First-principles data

crystal	symmetry	system	experimental value	method	remark	result
Ni₃Fe₂Mn	No. 123	-	-	PBE	-	heat of formation -0.02 eV atom⁻¹
NbZrN₂	No. 187	+0.5% biaxial strain in the (0001) plane	-	WC+SOC	-	theoretical band-gap energy 0.00 eV
LiSr2InSb2	Pmn21	-	-	PBE	-	distance from lithium to the furthest atom in its first coordination sphere 2.877 angstrom
barium calcium tungstate	No. 225	-1.6% biaxial strain in the (001) plane	-	PBEsol	-	me* 0.79 m₀
Al₄Ni₃Pt	No. 123	+0.8% biaxial strain in the (001) plane	-	r2SCAN	doubtful: it includes the strain energy of another functional's geometry	E(ε) − E(0) 1.949 meV/atom
ordered Rb₀.₅Li₀.₅F	No. 15	+2.4% uniaxial strain along [100], other dimensions held	-	PBEsol	-	theoretical band-gap energy 6.25 eV
In2GaAlO6	R3	-	-	PBEsol	-	unit-cell edge length a 5.209 angstrom; lattice constant c 13.59 angstrom; ρ_calc 6.588 g/cm3; average nearest-neighbor distance ⟨dNN⟩ 1.958 angstrom; shortest bond length from Ga to its first coordination sphere 1.947 angstrom; distance from gallium to the furthest atom in its first coordination sphere 2.094 angstrom
AuNaClI	No. 25	-	-	PBEsol+D3	-	directional harmonic mean hole mass ⟨1/mh*⟩⁻¹ 1.162 m₀
TaLaMg₂O₆	No. 148	-1% biaxial strain in the (0001) plane	-	PBEsol	-	mean atomic volume 12.6 Å³/atom
t-hafnia	-	-	HfO2 (phase not stated): band gap = 5.78 eV	r2SCAN	-	theoretical band-gap energy 4.78 eV
copper monosulfide	No. 131	-	CuS (hexagonal covellite, P63/mmc): highest zone-centre phonon = 471 cm⁻¹ (film, Raman spectroscopy)	PET-MAD-S 1.6 (machine-learned potential)	without LO-TO splitting	top zone-centre optical mode 371 cm-1
PbAs₂Se₂Te₂	No. 166	-	-	LDA	-	bulk modulus K 44 GPa